First-principles data

Compound; Space group; System; Method; Remark; Result; measured
Ge3C; R3m; -; DFT (PBEsol); -; "near-Fermi-level density of states (DOS, window half-width ≈ 0.2 eV) 0.163 states/eV per atom; ⟨vF⟩ 4.408 10⁵ m/s; G_Hill 49.74 GPa; VRH-averaged elastic modulus E 126.2 GPa; elastic stiffness constant C11 139.8 GPa; elastic stiffness constant C12 57.59 GPa"; -
CV2; P-3m1; -; DFT (PBEsol); -; "near-Fermi-level density of states (DOS, window half-width ≈ 0.4 eV) 0.631 states/eV per atom; direction-averaged Drude plasma frequency 2.477 eV; free-carrier plasma energy in the ab plane 2.436 eV; Drude plasma frequency for light polarized along c 2.556 eV; direction-averaged ρλ 23.55 10⁻¹⁶ Ω m²; ρ0λ within the basal plane 24.51 10⁻¹⁶ Ω m²"; -
TaVGe; Fmmm; -; r2SCAN meta-GGA; -; "near-Fermi-level density of states (DOS, window half-width ≈ 0.2 eV) 0.760 states/eV per atom; direction-averaged Drude plasma frequency 3.498 eV; direction-averaged ρλ 13.22 10⁻¹⁶ Ω m²"; -
Hf2Pt3; I4/mmm; -; r2SCAN meta-GGA; without LO-TO splitting; highest Γ-point phonon frequency 172 cm^-1; -
BaSe3; P-421m; constrained to the BaTe3 lattice; DFT (PBEsol); -; calculated electronic band gap 0.84 eV; unstrained BaSe3 (P-421m): band gap 1.6 eV (powder, optical absorption edge)
Mg4SnSe5; Immm; -; DFT (PBEsol); doubtful; "direction-averaged optical dielectric constant 11.28; polarization-averaged long-wavelength refractive index 3.358"; -
Pt6AuSb; Fm-3m; -; SCAN; -; near-Fermi-level density of states (DOS, window half-width ≈ 0.2 eV) 0.798 states/eV per atom; -
HfZr3N4; Pm-3m; -; DFT (PBEsol); without LO-TO splitting; highest Γ-point phonon frequency 509 cm^-1; -
Cd4SnS5; I4/mmm; -; PET-OMat-S (machine-learned potential); -; V/N 21.6 Å3/atom; -
Zn5S4Te; R3m; -; r2SCAN meta-GGA; -; lowest zone-center optical phonon frequency (negative if imaginary) 37.89 cm^-1; -
Zr2Ir3Al2; R-3m; -; DFT (PBEsol); -; calculated electronic band gap 0.00 eV; -
Al4NPAs2; P-42m; -2% equibiaxial strain in (001); TM; -; "near-Fermi-level density of states (DOS, window half-width ≈ 0.2 eV) 0.046 states/eV per atom; total energy per atom referenced to zero strain 6.793 meV atom⁻¹; mean in-plane stress σ∥ (positive = tensile) -3.007 GPa"; -
ordered In0.6Al0.4Sb0.6As0.4; R3m; -; r2SCAN+D3(BJ); -; formation energy from the elements -0.26 eV atom⁻¹; -
Hf8CoRhZn2; I4/mmm; -; r2SCAN+rVV10; -; formation energy from the elements -0.33 eV atom⁻¹; -
BeCu2Br4; I-42m; -; GFN1-xTB (tight binding); -; "elastic stiffness constant C13 23.80 GPa; elastic stiffness constant C33 41.72 GPa; elastic stiffness constant C44 14.82 GPa; isotropic Poisson ratio (VRH) 0.324; polycrystalline longitudinal elastic wave velocity vl 3.038 km s⁻¹; vt (polycrystal) 1.552 km s⁻¹"; -
Mg2GeO4; Imma; +1% [001] uniaxial strain; r2SCAN+D3(BJ); -; calculated electronic band gap 3.84 eV; Mg2GeO4 (spinel, Fd-3m): optical gap 5.1 eV (film, spectroscopic ellipsometry)